First-principles data

compound & space group & system & method & remark & result & experiment \\
\hline
FeO$_{2}$ (iron dioxide) & P-1, triclinic & - & r²SCAN & - & net moment 0.00 μB/atom & - \\
Li2V5O12 & P1 & - & r2SCAN+U & - & volume 13.8 Å³/atom & - \\
LuUF8 & P-42m & - & r2SCAN+U & the magnetic order is undecided & net moment 0.10 μB/atom & - \\
La$_{2}$O$_{2}$Se (lanthanum oxyselenide) & P-3m1, trigonal & - & r²SCAN & - & density 6.21 g/cm³; energy above competing phases -117 meV/atom & - \\
LiNdTeS & R-3m & - & HSE06 & 4f levels left out & computed least direct gap 2.26 eV; computed band gap with spin-orbit coupling 1.39 eV & - \\
TiNi & P-3 & - & r²SCAN & the magnetic order is undecided & largest atomic moment 0.34 μB; magnetisation 0.00 T; size of the spin polarisation at Fermi level 0.0 %; lead of parallel spins over the best other order -3 meV per magnetic atom & - \\
Li3NdSb2 & P-3m1 & - & r2SCAN+rVV10 & - & energy of formation -0.99 eV/atom & - \\
TlMgAlF6 & Imma & - & PBE & - & energy of formation -3.18 eV/atom & - \\
GeS2Br6F6 & R-3m & - & r2SCAN+D4 & - & net moment 0.00 μB/atom & - \\
MgZrPt2 & P4/mmm & - & r²SCAN & - & volume 17.5 Å³/atom & - \\
BiO$_{2}$ (dibismuth tetroxide) & C2/c, monoclinic & - & r2SCAN+D4 & - & strongest infrared line 329 cm⁻¹; strength of the strongest infrared line 669 km/mol per formula unit; strength per volume of all the infrared lines 69.63 km/mol per Å³; highest vibration at Γ, without the longitudinal shift 661 cm⁻¹ & - \\
Li2 Mn1 Se1 Te1 & I2$_{1}$2$_{1}$2$_{1}$, orthorhombic & - & HSE06 & - & computed band gap 2.72 eV & - \\
Ni1 Si1 Ti1 & P-62m, hexagonal & - & r²SCAN & - & volume 12.9 Å³/atom & Ni1 Si1 Ti1 (Pnma): volume = 13.19 Å³/atom (diffraction) \\
perovskite NaVF$_{3}$ & - & - & r2SCAN+U+rVV10 & - & largest atomic moment 2.26 μB; magnetisation 0.00 T; lead of parallel spins over the best other order -4 meV per magnetic atom & - \\
Li1 Na1 S1 & P4/nmm, tetragonal & - & r2SCAN+rVV10 & - & density 2.00 g/cm³; energy above competing phases -16 meV/atom; cohesive energy 3.35 eV/atom & - \\
Si2O3(SO4) & I-4c2 & - & HSE06 & - & volume 16.2 Å³/atom & - \\
double perovskite NaCa$_{2}$IO$_{6}$ & - & - & r²SCAN & - & net moment 0.00 μB/atom & - \\
Ir3 La7 & P6$_{3}$mc, hexagonal & - & r²SCAN & - & volume 29.6 Å³/atom & - \\
Ag1 Au1 F6 & P4$_{2}$/mcm, tetragonal & - & PBE & - & energy of formation -1.02 eV/atom & - \\
Ti2Ni3Si & P63/mmc & - & r²SCAN & - & energy of formation -0.64 eV/atom & - \\
Co3 Fe11 Rh2 & Pm-3m, cubic & - & r²SCAN & - & energy of formation -0.14 eV/atom & - \\
As3 Ba1 Pd5 & Cmcm, orthorhombic & - & r²SCAN & - & volume 19.0 Å³/atom & - \\
SrCaF4 & Pnma & - & r²SCAN & - & volume 13.3 Å³/atom & - \\
Ra2LaBiO6 & R-3 & - & r²SCAN & - & density 8.45 g/cm³; energy above competing phases -100 meV/atom; cohesive energy 5.17 eV/atom & - \\
Cr2 N7 Nb2 Si2 & P-3m1, trigonal & - & r²SCAN & - & largest atomic moment 2.35 μB; magnetisation 0.00 T; size of the spin polarisation at Fermi level 0.0 %; lead of parallel spins over the best other order -85 meV per magnetic atom & - \\
Br6 Cs2 Mg1 Pb1 & Fm-3m, cubic & - & r2SCAN+rVV10 & - & volume 35.2 Å³/atom & - \\
MnSe & P63mc & - & PBEsol+DMFT at 600 K, paramagnetic & - & largest instantaneous local moment along one axis by DMFT 4.81 μB; paramagnet's largest lasting local moment along one axis by DMFT 4.8 μB; gap of the paramagnet by DMFT 2.3 eV & MnSe (P63mc): band gap = 3.5 eV (nanostructure, optical gap) \\
Ba4Ca5P6 & P31m & - & r2SCAN+rVV10 & - & density 3.28 g/cm³; energy above competing phases 24 meV/atom; cohesive energy 4.07 eV/atom & - \\
melilite-type K$_{2}$CoV$_{2}$O$_{7}$ & - & - & r2SCAN+U & - & energy of formation -2.26 eV/atom & - \\
La3MnON4 & I4/mcm & - & PBE & - & energy of formation -1.49 eV/atom & - \\
RbPbF3 & P213 & - & r²SCAN & - & volume 22.4 Å³/atom & - \\
Te4 V5 & C2/m, monoclinic & treated as non-magnetic & r²SCAN & - & density 6.78 g/cm³; cohesive energy 4.00 eV/atom; states at Fermi level 0.966 per eV per atom & - \\